Computed values

Calculations on Ir$_{3}$RhTa$_{4}$ [Pmmm] with r2SCAN yield a mean Bader charge (Ta) of 1.26 e, a mean Bader charge (Rh) of -0.93 e and a mean Bader charge (Ir) of -1.37 e. Calculations on Li5Ni4CoO10 [C2/m] with r2SCAN+U yield a volume of 8.3 Å³ per atom. Calculations on RaGeN2 [Cmce] with r2SCAN shifted to the HSE06 gap yield a refractive index at long wavelengths of 2.27, an electronic permittivity of 5.14, a refractive index at 589 nm of 2.35, a birefringence at long wavelengths of 0.015, a birefringence at 589 nm of 0.025 and a Abbe number of 21. Calculations on NiLaSb [P6$_{3}$/mmc] with r2SCAN yield a colour CIELAB (L*) of 71, a colour CIELAB (a*) of 2, a colour CIELAB (b*) of 9 and a colour CIELAB (C*) of 9. With HSE06, we obtain for MgCu$_{3}$K$_{4}$F$_{12}$ [Cmmm] a calculated band gap of 1.54 eV. Calculations on C$_{16}$H$_{12}$Cu$_{2}$HgI$_{4}$N$_{2}$S [C2/c] with r2SCAN+rVV10 yield an electrons per atom (filled shells, N 2p) of 3.7, a band centre from the valence band top (filled shells, N 2p) of -5.50 eV, an electrons per atom (filled shells, H 1s) of 0.7, a band centre from the valence band top (filled shells, H 1s) of -6.58 eV, an electrons per atom (filled shells, Cu 3d) of 9.7 and a band centre from the valence band top (filled shells, Cu 3d) of -1.23 eV. Calculations on BaTiPdAs2 [I-4m2] with r2SCAN yield an elastic constant (C11) of 119 GPa, an elastic constant (C12) of 46.6 GPa, an elastic constant (C13) of 45.4 GPa, an elastic constant (C33) of 86.9 GPa, an elastic constant (C44) of 24.2 GPa and an elastic constant (C66) of 38.9 GPa. Calculations on AuWNb$_{14}$ [Cmmm] with r2SCAN yield an absorption of a small sphere in water (400 to 700 nm) of 13 μm²/μm³ and an absorption of a small sphere in water (700 to 1350 nm) of 3.4 μm²/μm³. Calculations on PdSrO$_{3}$ [Pnma] with r2SCAN yield a volume of 12.4 Å³ per atom. With r2SCAN, we obtain for RuNiNb$_{6}$ [I4/mmm] a unscreened plasma energy of free electrons of 4.35 eV, a least unscreened plasma energy over polarisations of 3.43 eV, a lowest plasmon of 11.74 eV, a plasmonic quality −ε1/ε2 at 633 nm of 0.30, a sunlight absorbed by an opaque piece of 31 % and a daylight through a 10 nm film of 14 %. Calculations on ScYCTe [P$\bar{6}$m2] with r2SCAN yield a reflectance (450 nm) of 28 %, a reflectance (550 nm) of 41 %, a reflectance (633 nm) of 39 % and a reflectance (650 nm) of 39 %. Calculations on IrRhHfSc [F$\bar{4}$3m] with r2SCAN yield a calculated band gap of 0.00 eV. Calculations on Ni$_{3}$K$_{4}$F$_{10}$ [I4/mmm] with r2SCAN+U yield a Neel temperature of 140 K, a mean field temperature of 244 K, a Curie Weiss temperature of -254 K, a magnon bandwidth of 67 meV and a fastest magnon speed of 23 km/s. With HSE06, we obtain for TiY$_{2}$Li$_{3}$S$_{6}$ [C2/m] a calculated least direct gap of 1.98 eV. With r2SCAN, we obtain for Ge$_{3}$Si$_{2}$O$_{25}$P$_{6}$ [P$\bar{3}$1c] a volume of 12.6 Å³ per atom. In experiments on it, the volume is 12.69 Å³/atom (diffraction). With r2SCAN shifted to the HSE06 gap, we obtain for BaAcF5 [C2/c] a refractive index at 589 nm (at 37° from a) of 1.55, a refractive index at 589 nm (along b) of 1.56 and a refractive index at 589 nm (at 40° from c) of 1.56. Calculations on Sr2Pb2HoCu3O8 [P21/c] with r2SCAN yield a Neel temperature without 4f moments of 235 K, a mean field temperature without 4f moments of 397 K, a Curie Weiss temperature without 4f moments of -329 K, a magnon bandwidth of 454 meV, a fastest magnon speed of 140 km/s and a slowest magnon speed of 3.6 km/s. Calculations on Sn$_{2}$Au$_{7}$AgSb$_{2}$ [I4/mmm] with r2SCAN yield a bulk modulus of 80 GPa. With r2SCAN, we obtain for SnPdNb$_{2}$ [P2$_{1}$/m] an electrons per atom (filled shells, Nb 4d) of 4.2, a band centre from the Fermi level (filled shells, Nb 4d) of -2.01 eV, an electrons per atom (filled shells, Pd 4d) of 9.3, a band centre from the Fermi level (filled shells, Pd 4d) of -3.64 eV, an electrons per atom (filled shells, Sn 5s) of 1.4 and a band centre from the Fermi level (filled shells, Sn 5s) of -7.82 eV. With r2SCAN, we obtain for Bi$_{3}$LiO$_{4}$At$_{2}$ [Amm2] an electron mass (along b) of 0.26 m_e, an electron mass (along a) of 0.32 m_e and an electron mass (along c) of 1.3 m_e. With r2SCAN+rVV10, we obtain for CdTlNaCl$_{4}$ [P2$_{1}$/m] a volume of 27.7 Å³ per atom. Calculations on Ni8Pt [I4/mmm] with r2SCAN yield a log moment slope with log volume of 0.54 and a hydrostatic bulk modulus of 225 GPa. Calculations on InPtPdLa [P$\bar{3}$m1] with r2SCAN yield a resistivity times mean free path along worst axis of 28.1 ×10⁻¹⁶ Ω m². Calculations on RhSc$_{2}$Y [Immm] with r2SCAN yield a states at the Fermi level of 0.97 per eV per atom.